First-principles data

At the GGA-PBE level, ordered Zr0.75Ti0.25O2 (I-42m) shows a static dielectric constant of 42.3. At the GGA-PBE level, ordered Mg0.75Zn0.25O (Cmmm) shows a static dielectric constant of 14.6. At the GGA-PBEsol level, VAg3O4 (C2/c) ((001)-plane biaxial strain: -0.75%) (remark: doubtful) shows a static dielectric constant of 12.0. Experimentally, unstrained VAg3O4 (C2/c) has a static permittivity of 13 (polycrystal, 92% dense, 298 K, AC impedance spectroscopy). According to GGA-PBEsol, GaScB2N4 (P-42m) has a static dielectric constant of 14.1. According to GGA-PBE, tetragonal ZrO2 ((110)-plane biaxial strain: -3.6%) has a static dielectric constant of 42.1. Experiment gives unstrained ZrO2 (tetragonal, P42/nmc) a static permittivity of 26 (ceramic, 298 K, at 100 kHz). At the PBE+D3(BJ) level, MoWS3Se (P3m1) ((0001)-plane biaxial strain: -1.5%) shows a static dielectric constant of 12.8. At the GGA-PBE level, Mg4S2SeTe (P3m1) ((0001)-plane biaxial strain: -4.5%) (remark: doubtful) shows a static dielectric constant of 7.2. According to GGA-PBE, ZnTe (F-43m) (-1.5% axial strain in the [110] direction) (remark: doubtful) has a static dielectric constant of 11.9. Experiment gives unstrained ZnTe (zincblende, F-43m) a static permittivity of 10.4. At the GGA-PBEsol level, ZnSiN2 (P3m1) (remark: doubtful) shows a static dielectric constant of 10.6. According to GGA-PBEsol, Ga3AlP4 (Pmm2) (+3.38% shear strain between [100] and [010]) has a static dielectric constant of 12.2. At the GGA-PBE level, A-type Sc2O3 shows a static dielectric constant of 30.7. When Sc2O3 (Ia-3) is measured, the static permittivity is 14. At the GGA-PBEsol level, spinel Al2CdO4 (Fd-3m) (-1.6% axial strain in the [001] direction) shows a static dielectric constant of 9.4. According to GGA-PBEsol, monoclinic KO3Cl has a static dielectric constant of 5.1. In the lab, it shows a static permittivity of 5.1 (298 K, at 60 MHz). According to PBE+D3(BJ), ordered W0.5Mo0.5S2 (P-6m2) has a static dielectric constant of 12.3. At the GGA-PBE level, Al3AsSb2 (Imm2) (-3% biaxial strain in the (001) plane, other dimensions held) (remark: doubtful) shows a static dielectric constant of 12.4. According to GGA-PBE, tetragonal scheelite NaO4I has a static dielectric constant of 9.3. In experiments on it, the static permittivity is 6.3 (scheelite structure, polycrystal, 298 K).